With r2SCAN+rVV10, we obtain for triclinic As2GaInP2SnZn [P1] a formation energy of -0.33 eV/atom. Calculations on rhombohedral SiTe3Y [R-3] with r2SCAN yield a formation energy of -0.92 eV/atom. With r2SCAN+U, we obtain for rhombohedral Ag6Mo2O9 [R-3m] a formation energy of -1.00 eV/atom. With r2SCAN+rVV10, we obtain for tetragonal ordered AlSb0.75As0.25 [I-42m] a formation energy of -0.31 eV/atom. Calculations on cubic Bi2CdS4 [Fd-3m] with r2SCAN+rVV10 yield a formation energy of -0.51 eV/atom. Calculations on monoclinic Ir3O7 [C2/c] with r2SCAN yield a formation energy of -0.81 eV/atom. Calculations on tetragonal Be2IP [I-42d] with r2SCAN yield a formation energy of -0.35 eV/atom. Calculations on FeReO5 [C2/c] with r2SCAN+U+rVV10 yield a formation energy of -1.61 eV/atom. With r2SCAN, we obtain for trigonal Hf2N3Sc [P-3m1] a formation energy of -2.04 eV/atom. With HSE06, we obtain for KZn8GaAl10S24 [P1] a formation energy of -1.12 eV/atom. With r2SCAN, we obtain for NiTi2O6 [P42/mnm] a formation energy of -2.42 eV/atom. With r2SCAN, we obtain for Heusler Co2SnTi a formation energy of -0.37 eV/atom. In experiments on Co2SnTi (Fm-3m), the formation enthalpy is -154 kJ/mol (powder, 298 K, high-temperature direct synthesis calorimetry). With r2SCAN, we obtain for hexagonal Be3N3Sc [P6_3/mmc] a formation energy of -1.41 eV/atom. Calculations on Mg22SnTe24 [Amm2] with r2SCAN yield a formation energy of -0.99 eV/atom. With r2SCAN+rVV10, we obtain for Cs2NaCaH5 [I4mm] a formation energy of -0.35 eV/atom. With r2SCAN, we obtain for rhombohedral Ho6Ni13Si3 [R-3m] a formation energy of -0.60 eV/atom.